First-principles data

BEEF-vdW run on monoclinic Zr4SnSe10 (C2/m), ultrathin sheet, 1 layer thick finished: valence band maximum below the vacuum level = 6.00 eV
DFT-PBEsol run on tetragonal SrCaCr2O8 (I-4m2), (100) surface plane, 7.4-Å-thick slab finished: valence band maximum below the vacuum level = 7.33 eV
DFT-PBEsol run on CsRbLa2O4 (P-6m2), (11-20) surface, 7.4 Å film finished: valence band maximum below the vacuum level = 2.76 eV
DFT (LDA) run on rhombohedral HgPbO3 (R-3), (11-20) surface plane, 5.8-Å-thick slab finished: valence band maximum below the vacuum level = 7.11 eV
rVV10 run on triclinic GaSe2 (P-1), ultrathin sheet, 1 layer thick finished: valence band maximum below the vacuum level = 4.86 eV
hybrid DFT (HSE06) run on cubic lithium oxide (Li2O) (Fm-3m), (110) surface plane, 14.6-Å-thick slab finished: valence band maximum below the vacuum level = 5.87 eV
vdW-DF3-opt2 run on CaPb2O2Cl2 (C2/m), sheet, 2 layers finished: valence band maximum below the vacuum level = 6.21 eV
PBEsol+D3 run on orthorhombic AuGaTe2 (Ibam), ultrathin sheet, 2-layer slab finished: valence band maximum below the vacuum level = 5.10 eV
hybrid DFT (HSE06) run on magnesium fluoride (MgF2), (110) thin film, approx. thickness 10 Å, Br instead of the outermost F finished: valence band maximum below the vacuum level = 5.64 eV
HSE12s run on Zn4O3S (I-42m), (100) surface, 11.9 Å film finished: valence band maximum below the vacuum level = 5.01 eV
hybrid DFT (HSE06) run on orthorhombic mercury sulfide (HgS) (Pmmn), (100) surface plane, 8.4-Å-thick slab finished: valence band maximum below the vacuum level = 6.34 eV [experiment: HgS (phase not stated): ionisation energy 5.9 eV (photoelectric threshold)]
DFT-PBEsol run on monoclinic bismuth selenide (Bi2Se3) (P21/m), (100) surface plane, 21.7-Å-thick slab finished: valence band maximum below the vacuum level = 5.52 eV
DFT (LDA) run on orthorhombic CsUAuTe3 (Cmcm), (110) surface plane, 4.2-Å-thick slab finished: valence band maximum below the vacuum level = 3.87 eV
DFT-PBEsol run on trigonal SrCu2Se2 (P-3m1), (10-11) surface plane, 9.5-Å-thick slab finished: valence band maximum below the vacuum level = 3.67 eV
DFT (r2SCAN) run on TaGaOCl4, Br_Cl center in a sheet, substituted fraction x = 1/16 finished: valence band maximum below the vacuum level = 7.16 eV
hybrid DFT (HSE06) run on monoclinic InAlTe3 (P21/c), (010) surface plane, 12.2-Å-thick slab finished: valence band maximum below the vacuum level = 6.04 eV
DFT (r2SCAN) run on monoclinic Hf2N2O (P21/m), (010) surface plane, 3.4-Å-thick slab finished: valence band maximum below the vacuum level = 5.07 eV
N12-SX run on monoclinic CASN (CaAlSiN3) (P21), (100) surface plane, 4.9-Å-thick slab finished: valence band maximum below the vacuum level = 3.74 eV
rVV10 run on monoclinic tin(II) iodide (SnI2) (C2/m), ultrathin sheet, 1 layer thick finished: valence band maximum below the vacuum level = 6.06 eV [experiment: SnI2 (C2/m): ionisation energy 5.64 eV (film, UPS)]
HISS run on SrCaMgP2, (110) thin film, ca. 8 Å thick, in the ordered crystal's own setting, outermost Ca sites occupied by Hg finished: valence band maximum below the vacuum level = 4.37 eV
hybrid DFT (HSE06) run on cubic IrAsTe (P213), (001) surface plane, 15.4-Å-thick slab finished: valence band maximum below the vacuum level = 5.26 eV
DFT-PBEsol run on monoclinic Pb4Se3Te (P21/m), (100) surface plane, 10.1-Å-thick slab (remark: doubtful: the cells may differ in a second way, such as a distortion that only some of them made, so their differences needn't come from the stated change) finished: valence band maximum below the vacuum level = 4.56 eV
r2SCAN+D3(BJ) run on trigonal AsP (P3m1), ultrathin sheet, 1 layer thick (remark: doubtful) finished: valence band maximum below the vacuum level = 6.36 eV
DFT (r2SCAN) run on monoclinic Ba2PdPH (P21/m), (010) surface plane, 8.8-Å-thick slab finished: valence band maximum below the vacuum level = 2.58 eV